Computed values

rock salt strontium monoxide (No. 225) (under an applied pressure of 4 GPa) was studied in GW (G₀W₀@PBE), where its computed band gap equals 4.92 eV. In the lab, SrO (Fm-3m) at ambient pressure shows a band gap of 5.7 eV.

Within SevenNet-0 (machine-learned potential), rhombohedral PbB2GeO6 (No. 148) is found to have a V/N of 11.4 Å3/atom.

Within PBEsol, orthorhombic TaNb2C3 (No. 71) is found to have a density of states within about 0.2 eV of the Fermi energy of 0.328 states/eV per atom.

In2Ga3N5 (R3m) was studied in PBE, where its V/N equals 13.5 Å3/atom.

Within r2SCAN, Cs2SiCl2F4 (I4/mmm) is found to have a computed band gap of 6.21 eV.

Co2GeSi (P21) (+2.4% uniaxial strain along [001]) was studied in PET-MAD-S 1.6+D3(BJ) (machine-learned potential), where its V/N equals 11.1 Å3/atom.

rutile tin(IV) oxide (No. 136) was studied in SevenNet-0 (machine-learned potential), where its GH equals 77.34 GPa, its VRH-averaged elastic modulus E equals 201.1 GPa, its C11 equals 206.8 GPa, its C12 equals 136.6 GPa, its C13 equals 128.7 GPa and its C33 equals 339.7 GPa. In the lab, it shows a shear modulus of 101.67 GPa (rutile, 298 K, Hill average from single-crystal constants, ultrasonic pulse), a Young's modulus of 263 GPa (298 K), a C11 of 261.7 GPa (cassiterite (rutile structure), 298 K), a C12 of 177.2 GPa (cassiterite (rutile structure), 298 K), a C13 of 155.5 GPa (cassiterite (rutile structure), 298 K) and a C33 of 449 GPa (single crystal, ultrasonic pulse superposition).

orthorhombic KNaNiF4 (No. 42) (under an applied pressure of 5 GPa) was studied in LDA, where its highest spin moment of any atom equals 1.499 Bohr magnetons.